Simulation summary

[r²SCAN+D3(BJ)] CdPSeS₂ (No. 12): volume = 23.3 Å³ per atom
[PBEsol] PdRu₂Si₂ (No. 127): volume = 13.2 Å³ per atom
[r²SCAN] fcc Pd, -1.5% biaxial strain in the (111) plane: volume = 14.7 Å³ per atom; vs expt.: unstrained Pd (Fm-3m): volume = 14.71 Å³/atom (diffraction)
[PET-OMAD-S (machine-learned potential)] chalcopyrite InAuS₂: volume = 23.7 Å³ per atom
[HISS] Ni₂TiSi₂ (No. 69): volume = 12.4 Å³ per atom
[LDA] Ga₄PAs₂Sb (No. 160): volume = 22.8 Å³ per atom
[PBEsol] Zr3In (Pmmm): volume = 21.7 Å³ per atom; vs expt.: Zr3In (Pm-3m): volume = 22.18 Å³/atom (diffraction)
[PET-MAD-S 1.6 (machine-learned potential)] Al₂InSc₃N₆ (No. 47): volume = 10.6 Å³ per atom
[LDA] 3R-TaS₂, -2% uniaxial strain along [0001]: volume = 18.0 Å³ per atom; vs expt.: unstrained TaS2 (Fmm2): volume = 35.06 Å³/atom (diffraction)
[PBEsol] VTaSr₃O₈ (No. 160): volume = 14.7 Å³ per atom
[BEEF-vdW] TaNb2TiC4 (P3m1): volume = 12.8 Å³ per atom
[PBEsol] KAs (No. 63): volume = 31.1 Å³ per atom; vs expt.: KAs (P212121): volume = 34.11 Å³/atom (diffraction)